Computed values

When Cs2PdC2 (cesium palladium carbide) (P-3m1) is calculated with PBEsol, the mean atomic volume is 28 Å³ per atom. Measurements on it find a volume of 29.02 Å³/atom (diffraction).
When zinc-blende MgSe (F-43m) (-1.5% equibiaxial strain in (110)) is calculated with SCAN, the mean atomic volume is 26 Å³ per atom.
When Ni3PdIn4 intermetallic (Im-3m) is calculated with PBEsol, the mean atomic volume is 16 Å³ per atom.
When LuInSe2 (lutetium indium selenide) (Cm) is calculated with HSE06, the mean atomic volume is 28 Å³ per atom.
When CSi7 (R3) is calculated with r²SCAN, the mean atomic volume is 16 Å³ per atom.
We ran r2SCAN+SOC on Ti2InC (P63/mmc) (-2.25% uniaxial strain along [0001]) and found that its mean atomic volume is 15 Å³ per atom.
When Be2SSe (P-4m2) is calculated with r²SCAN, the mean atomic volume is 16 Å³ per atom.
We ran vdW-DF2 on W2STe3 (Cm) and found that its mean atomic volume is 27 Å³ per atom.
When RbBrCl2 (P63/mmc) is calculated with LDA, the mean atomic volume is 41 Å³ per atom.
When HgZn2Te3 (Imm2) is calculated with Stillinger-Weber (force field), the mean atomic volume is 30 Å³ per atom.
We ran optB86b-vdW on ScAgGa2 intermetallic (P4/mmm) and found that its mean atomic volume is 17 Å³ per atom.
When RbICl2 (P63/mmc) is calculated with r2SCAN+SOC, the mean atomic volume is 47 Å³ per atom.
When InGaAl2P4 (indium gallium aluminum phosphide) (P-42m) (uniaxially strained by +2.4% along [001]) is calculated with HSE06, the mean atomic volume is 22 Å³ per atom.
When Li2ZrF6 (P-31m) is calculated with MS0, the mean atomic volume is 11 Å³ per atom. Experimentally, Li2ZrF6 (P-31m) has a volume of 11.09 Å³/atom (diffraction).
When Sr2PtAl intermetallic (R3m) (uniaxially strained by +2% along [11-20]) is calculated with optB88-vdW, the mean atomic volume is 34 Å³ per atom.
We ran AM05 on Ag (Fm-3m) (uniaxially strained by +1.6% along [111]) and found that its mean atomic volume is 17 Å³ per atom. Experiment gives unstrained Ag (Fm-3m) a volume of 16.87 Å³/atom (diffraction).